rhombohedral CuNi2Sn4 (space group R-3m) by AM05 → near-Fermi-level density of states (DOS, window half-width ≈ 0.2 eV) 0.355 states/eV per atom
rhombohedral AsClSr2 (space group R-3m) by HISS → lowest Γ-point phonon frequency excluding acoustic modes (imaginary reported as negative) 76.96 cm⁻¹
tetragonal In2PdRh (space group P4/mmm), initial space group P4/mmm, form 2 by r2SCAN → C13 142.9 GPa, C33 161.2 GPa, C44 70.47 GPa, relative energy E_rel vs. the P4/mmm (form 1) polymorph -5.27 meV atom⁻¹, Poisson's ratio (Voigt–Reuss–Hill average) 0.385, polycrystalline longitudinal elastic wave velocity vl 4.317 km/s
SnW2Se8 (space group P-3m1) by r2SCAN+rVV10 → calculated VBM–CBM gap 0.00 eV
hexagonal In2MgO6Sn (space group P-6m2) by HSE06 → calculated density 6.184 g/cm^3, mean NN distance 2.024 Å, cell parameter a 3.524 Å, c-axis length 11.70 Å, average distance from the In site to its 3 nearest neighbors 2.111 Å
tetragonal Fe2Mn5Pt3 (space group P4/mmm) by WC → near-Fermi-level density of states (DOS, window half-width ≈ 0.2 eV) 0.726 states/eV per atom, spin polarization around the Fermi energy 37.76 %, maximum local spin moment 3.797 μB
tetragonal Bi2Cu2O2SSe (space group P4mm) by HSE06+D3(BJ) → calculated VBM–CBM gap 1.37 eV [expt.: BiCuOS0.5Se0.5 (alloy, P4/nmm): band gap = 0.89 eV (infrared diffuse reflectance)]
orthorhombic carbon dioxide (CO2) (space group Pbcn), 6 GPa by HISS (remark: doubtful) → hole eff. mass (directional harmonic avg.) 1.855 m_e
orthorhombic cadmium aluminate (CdAl2O4) (space group Imma), +3% biaxial strain parallel to (001) by HSE06 → calculated lowest direct bandgap 3.544 eV, hole eff. mass (directional harmonic avg.) 1.045 m_e, E_strain 14.86 meV atom⁻¹, average in-plane normal stress (+ tensile, − compressive) 7.165 GPa
tetragonal Ni4W (space group I4/m) by PBEsol+DMFT → maximum dynamically screened moment of a d shell in the paramagnetic state 0.086 μB, largest instantaneous d-electron local moment 1.043 μB, quasiparticle mass enhancement factor m*/mb 1.373
orthorhombic mercury(II) chloride (HgCl2) (space group Pnma), +4.5% biaxial strain parallel to (100) by PET-OMat-S+D3(BJ) (machine-learned potential) → volume 29.4 Å³/atom [expt.: unstrained HgCl2 (Pnma): volume = 27.37 Å³/atom (diffraction)]
C10H4Br2N4S4 (space group P21/c) by HISS → calculated VBM–CBM gap 1.91 eV